First-principles data

CuCdAlSe₃ (Cm, No. 8), with the lattice vectors of CuCdAlS₃; DD-r2SCANH+SOC; theoretical energy gap 2.18 eV
Cd₅Se₄Te (R3m, No. 160); rSCAN; theoretical energy gap 0.41 eV; vs experiment: CdSe0.8Te0.2 (alloy, P63mc): band gap = 1.56 eV (film, optical absorption)
Sc₄Ir (P-1, No. 2); PET-OMat-S (machine-learned potential); highest Γ-point phonon frequency of the simulation cell 253.2 1/cm
InAlN2 (Pmn21); DD-r2SCANH; theoretical smallest valence-to-conduction band gap at the same k-point 2.541 eV; vs experiment: Al0.5In0.5N (alloy, wurtzite, P63mc): optical gap = 2.56 eV (film, sputtered on sapphire, degenerate n-type 10^20-10^21 cm-3, Burstein-Moss shifted)
Mg₂PtCu (Fm-3m, No. 225); WC; density of states within about 0.2 eV of the Fermi energy 0.312 states/eV per atom; average Fermi velocity 10.23 10⁵ m/s
MnFe₂Co₃ (P4/mmm, No. 123), -1.2% (110) biaxial strain; DFT-PBEsol; magnetization M 2.24 μB/atom
CsK₂OCl (P4/mbm, No. 127), with the lattice vectors of RbK₂OCl; DFT-HSE06; theoretical energy gap 1.85 eV
LiBaTlSb₂ (I-4m2, No. 119); LAK; density of states within about 0.2 eV of the Fermi energy 0.161 states/eV per atom
Ca₂MoO₅ (C2, No. 5); DFT-PBEsol; Hill-averaged shear modulus GH 30.35 GPa; Hill Young's modulus EH 80.78 GPa; ν_VRH 0.331; aggregate compressional wave velocity VP 5.779 km/s; transverse acoustic velocity vT in polycrystalline form 2.906 km/s
rhombohedral perovskite potassium niobium oxide, +1.5% uniaxial strain parallel to [1-100]; PET-OMAD-S+D3(BJ) (machine-learned potential); strain energy Es 1.263 meV per atom; σ (uniaxial, tension positive) 2.100 GPa
Ca₂SSe (R-3m, No. 166), -1.5% uniaxial strain parallel to [0001]; DFT-r2SCAN; theoretical smallest valence-to-conduction band gap at the same k-point 3.418 eV
Sr₄SbAs (Cmcm, No. 63); GAM; bulk modulus 25 GPa
MgCdSe2 (R3m); DFT-PBEsol; theoretical energy gap 1.25 eV
TaRu₃ (Pm-3m, No. 221); DFT-r2SCAN; atomic volume 14.5 Å3/atom
Cu₃Al₃SeS₅ (P31m, No. 157); DFT-PBEsol; Hill-averaged shear modulus GH 24.47 GPa; Hill Young's modulus EH 66.74 GPa; highest Γ-point phonon frequency of the simulation cell 497.7 1/cm; mixing energy relative to CuAlSe₂ and CuAlS₂ in the P3m1 structure 11.71 meV per atom; ν_VRH 0.364; aggregate compressional wave velocity VP 5.505 km/s
half-Heusler TiPtGe (F-43m, No. 216), at a pressure of 5 GPa; OFR2; theoretical energy gap 1.06 eV
S (sulphur) (Cmme, No. 67); DFT (LDA) (remark: doubtful: it relaxed to a cell whose proportions differ from the given one's by over 8%); lowest ω_opt(Γ) (< 0 if imaginary) 77.31 1/cm
ScGaAlN3 (P3m1), -0.75% biaxial strain in the (0001) plane; PET-MAD-S 1.6 (machine-learned potential); atomic volume 9.5 Å3/atom
Y₃ScIr₄ (P4/mmm, No. 123); PET-OMat-S (machine-learned potential) (remark: without LO-TO splitting); highest-frequency Γ mode without LO–TO splitting 288 1/cm
LiNaHgF₆ (P312, No. 149); DFT-r2SCAN; E_form -1.85 eV/atom
Hf2AuCu (P4/mmm); WC; E_form -0.29 eV/atom
ScInAl₂N₄ (C2/m, No. 12); TASK; effective mass of electrons 0.61 m₀
In₂Al₂PAs₃ (R3m, No. 160), applied [1-100]–[11-20] shear of +2.25%; PET-OMat-S+D3(BJ) (machine-learned potential); lowest ω_opt(Γ) (< 0 if imaginary) 37.98 1/cm
NiRhAl₂ (R3m, No. 160); PET-OMat-S (machine-learned potential) (remark: without LO-TO splitting); highest-frequency Γ mode without LO–TO splitting 376 1/cm
MoZn₄ (Im-3m, No. 229); optB86b-vdW+SOC; magnetization M 0.35 μB/atom
Zr3CdC (Pm-3m), on the lattice of Zr3InC; r2SCAN-L; density of states within about 0.2 eV of the Fermi energy 0.548 states/eV per atom
TaNi (P4/mmm, No. 123), with the lattice vectors of TaPd; AM05; magnetization M 0.00 μB/atom
Nb₁₀CoRh (C2/m, No. 12), +1.5% (100) biaxial strain; DFT-HSE06; density of states within about 0.4 eV of the Fermi energy 0.702 states/eV per atom; strain energy Es 6.330 meV per atom; mean in-plane normal stress in the tension-positive convention 4.041 GPa
Li₄ZnN₂ (R-3m, No. 166); SevenNet-0 (machine-learned potential); E_form -0.42 eV/atom
MgIn₂ZnF₆ (Fm-3m, No. 225); PET-MAD-S 1.6 (machine-learned potential); E_form -2.62 eV/atom
SbN₉ (R-3, No. 148), at a pressure of 8 GPa; r2SCAN+D3(BJ); lattice parameter a 6.783 Å; c 17.48 Å; density ρ 3.545 g/cm³; avg. NN distance rNN 1.258 Å; minimum distance from Sb to its nearest neighbors 2.180 Å; longest Sb bond length in the first coordination shell 2.180 Å
TiS₂ (titanium(IV) sulfide) (Pbca, No. 61); revM06; theoretical smallest valence-to-conduction band gap at the same k-point 2.749 eV